Q: What does PET-OMat-S (machine-learned potential) give for PdAu2In (P4/mmm)?
A: The volume per atom is 18.0 Å^3/atom.

Q: What does MACE-MPA-0 (machine-learned potential) give for CsAgS (P-6m2)?
A: The volume per atom is 30.5 Å^3/atom.

Q: What does DFT (LDA) give for B2Al2PAs3 (Cm)?
A: The volume per atom is 17.1 Å^3/atom.

Task: estimate the PBE0 result for W2SO5 (P4mm) (+1% biaxial strain in the (110) plane).
Answer: volume per atom 19.5 Å^3/atom

Task: estimate the rMS-RPBEl result for RhGaS (Pmn21) (+1% uniaxial strain along [010]).
Answer: volume per atom 16.3 Å^3/atom

Q: What does r²SCAN+SOC give for Ta3Ir4Cu (Pmmm)?
A: The volume per atom is 15.2 Å^3/atom.

Task: estimate the DFT-PBEsol result for Al3ScO6 (R-3).
Answer: volume per atom 9.7 Å^3/atom

Experiment gives SnO2 (P42/mnm) a volume of 11.92 Å³/atom (diffraction).
Task: estimate the BEEF-vdW result for SnO2 (Fddd).
Answer: volume per atom 14.3 Å^3/atom